First-principles data

## orthorhombic GaAuBr4 in C222_1
r2SCAN results
volume: 36.6 Å³/atom

## rhombohedral Co4GeSi3 in R3
PBE results
energy of formation: -0.48 eV/atom

## orthorhombic Fe4Sr4O11 in Cmmm
r2SCAN+U results
energy to give off O2: 1.58 eV per molecule
mass that the first step gives off as O2: 2.1 %

## cubic NaRbCsSb in F-43m
HSE06 results
calculated least direct gap: 1.47 eV

## tetragonal Hf2Eu2O5S2 in I4/mmm
r2SCAN results
calculated band gap: 0.00 eV

## trigonal Rh8Fe in P-3m1
PBE results
largest atomic moment: 2.75 μB
magnetisation: 0.00 T
size of the spin polarisation at Fermi level: 0.0 %
lead of parallel spins over the best other order: -2 meV per magnetic atom

## trigonal Be2TaC2 in P-3m1, no spin
PBE results
calculated band gap: 0.00 eV

## trigonal CsLuS2O8 in P-3m1
r2SCAN results
density: 3.82 g/cm³
cohesive energy: 5.01 eV/atom

## monoclinic MnCuAg2O4 in P2/m
PBE results
density: 6.68 g/cm³
energy above competing phases: 4 meV/atom
cohesive energy: 3.95 eV/atom

## monoclinic Cu2RbF5 in C2/c
r2SCAN results
largest atomic moment: 0.74 μB
magnetisation: 0.00 T
lead of parallel spins over the best other order: -45 meV per magnetic atom

## tetragonal IrU2C2 in I4/mmm
PBE results
volume: 15.1 Å³/atom
observed: volume 15.12 Å³/atom (diffraction)

## BaFeAs2 in P21/m
r2SCAN results
net moment: 0.00 μB/atom